Simulation summary

Calculations on monoclinic Hf2ZrS5Te (Cm) with LDA yield a calculated band gap Eg of 0.00 eV.
Calculations on a (10-10) film of La (about 10 Å thick, with Li for the outermost La) with GGA-PBEsol yield a calculated band gap Eg of 0.00 eV.
With PBEsol0, we obtain for Cs2SnI6 double perovskite a calculated band gap Eg of 1.35 eV.
Calculations on trigonal Hf3ZrS4Se4 (P3m1) with LDA yield a calculated band gap Eg of 0.37 eV.
With HSE06@PBE, we obtain for orthorhombic LaSO(110) (Cmce) (8.2 Å film) a calculated band gap Eg of 3.00 eV. In experiments on bulk LaSO (Cmce), the band gap is 2.56 eV (powder, diffuse reflectance).
Calculations on the (111) surface of cubic SrF2 (Fm-3m) (10.0 Å film) with PW91 yield a calculated band gap Eg of 6.63 eV.
With GGA-PBEsol, we obtain for ScGa3In2N6 (Pm) a calculated band gap Eg of 0.47 eV.
Calculations on hexagonal VN(10-10) (P63/mmc) (4.8 Å film) with RPBE yield a calculated band gap Eg of 0.00 eV. In the lab, bulk VN (NaCl type, Fm-3m) shows a band gap of 0 eV (a metal, no gap).
Calculations on a sheet of 2H-SnS2 (P-3m1) (3 layers) with HSE06@PBE yield a calculated band gap Eg of 2.27 eV. In the lab, SnS2 (P-3m1) shows a band gap of 2.27 eV (monolayer).
With PBE0@PBE, we obtain for monoclinic CdCN2 (C2/m) a calculated band gap Eg of 4.30 eV.
With GLLB-SC, we obtain for trigonal ZrPCl (P3m1) a calculated band gap Eg of 3.02 eV.
Calculations on orthorhombic YScInN3(100) (Imm2) (8.4 Å film) with GGA-PBE yield a calculated band gap Eg of 0.00 eV.
Calculations on trigonal GaAlN2(11-20) (P3m1) (7.9 Å film) with GGA-PBEsol yield a calculated band gap Eg of 2.07 eV.
Calculations on monoclinic InAl2Ga3N6 (Cm) with PBE+D3(BJ) yield a calculated band gap Eg of 1.80 eV.
Calculations on orthorhombic Hf3ZrCN(010) (Amm2) (11.3 Å film) with r²SCAN yield a calculated band gap Eg of 0.00 eV.
Calculations on a sheet of r-BN (R3m) (4 layers) with rev-vdW-DF2 yield a calculated band gap Eg of 4.01 eV. When BN (R3m) is measured, the optical gap is 6.15 eV (film, 1 layer, 4 K, deep-UV reflectance contrast).